Simulation summary

Within HSE, rhombohedral BaLu$_{2}$SnO$_{6}$ (barium lutetium tin oxide) [R3] is found to have a computed least direct gap of 5.17 eV, a computed band gap with spin-orbit coupling of 5.12 eV, a density of 8.18 g/cm³ and an energy above competing phases of 67 meV/atom.
CsDyZnSe3 [Cmcm] was studied in r²SCAN (remark: 4f levels left out), where its computed band gap equals 2.63 eV.
Mg3MnTe4 [P-4m2] was studied in r2SCAN+rVV10, where its energy of formation equals -0.90 eV per atom.
Within HSEsol, monoclinic CsLuS$_{4}$Si [C2/m] is found to have a computed band gap of 3.43 eV.
Experimentally, Cl6Na3Y (P21/c) has a volume of 25.23 Å³/atom (293 K, diffraction). monoclinic Cl$_{6}$Na$_{3}$Y was studied in GGA-PBE, where its volume equals 26.3 Å³ per atom.
Within r2SCAN fit to orders, Monte Carlo, tetragonal BaMnZnP$_{2}$ (barium manganese zinc phosphide) [P4$_{2}$/mmc] (transition: Néel) is found to have a Néel temperature by the fit to orders of 636 K.
Within r2SCAN+rVV10, orthorhombic Cs$_{2}$BaTe$_{2}$ (cesium barium telluride) [Ibam] is found to have a net moment of 0.00 μB per atom.
Experiment gives S4SiSr2 (monoclinic, P21/m) a density of 3.18 g/cm³ (direct density measurement). monoclinic S$_{4}$SiSr$_{2}$ [P2$_{1}$] was studied in r²SCAN, where its density equals 3.18 g/cm³ and its cohesive energy equals 4.69 eV/atom.